## orthorhombic CuTe3TlZr in Cmcm, orthorhombic
r²SCAN results
formation energy: -0.69 eV/atom

## orthorhombic Cs2P2Si in Ibam, orthorhombic
HSE06 results
calculated bandgap energy: 2.01 eV

## rhombohedral GeSSc2 in R-3m, rhombohedral
HSE06 results
calculated bandgap energy: 0.00 eV

## orthorhombic La3O7Sb in Cmcm, orthorhombic
r2SCAN+rVV10 results
formation energy: -3.22 eV/atom

## orthorhombic Ge2KN3 in Cmc21, orthorhombic
r2SCAN+rVV10 results
bulk elastic modulus: 161 GPa

## ScRuH3 in Pm-3m
r2SCAN+rVV10 results
shear modulus μ: 39.1 GPa
elastic modulus (E): 108 GPa

## tetragonal AsCuOSm in P4/nmm, tetragonal
HSE06 results
remark: 4f levels left out
calculated bandgap energy: 0.00 eV

## monoclinic sodium tetrachloroindate in C2/m, monoclinic
r2SCAN+rVV10 results
bulk elastic modulus: 17 GPa

## monoclinic BiInS2 in P21/m, monoclinic
r²SCAN results
formation energy: -0.55 eV/atom

## tetragonal AlNbPd6 in P4/mmm, tetragonal, (113) surface
r²SCAN results
E_surf: 1.62 J/m²

## tetragonal AlCa2IO3 in P4/nmm, tetragonal
r²SCAN results
magnetic moment per atom: 0.00 μB/atom

## rhombohedral CaF6Sn in R-3, rhombohedral
a hybrid's calculation of manganese's light (HSE06 ΔSCF on r2SCAN+U's structure, scaled to measurement) results
Mn²⁺ emission energy: 2.408 eV

## orthorhombic Ge2RhY in Immm, orthorhombic
r²SCAN results
mass per unit volume: 7.44 g/cm³
E_hull (compound itself excluded from the hull): -13 meV per atom
cohesive energy: 5.23 eV/atom
electronic DOS g(EF): 0.25 per eV per atom

## orthorhombic BeTaZn in Imma, orthorhombic, (121) surface
r²SCAN results
E_surf: 2.45 J/m²

## tetragonal GaThZn3 in I4mm, tetragonal
r²SCAN results
formation energy: -0.45 eV/atom

## tetragonal distrontium stannate in P42/ncm, tetragonal
DD-RSH-CAM results
bandgap calculated with the DD-RSH-CAM functional: 6.20 eV
measured: Sr2SnO4 (Cmce): optical gap = 4.6 eV (roughly, at an unstated temperature, by optical absorption)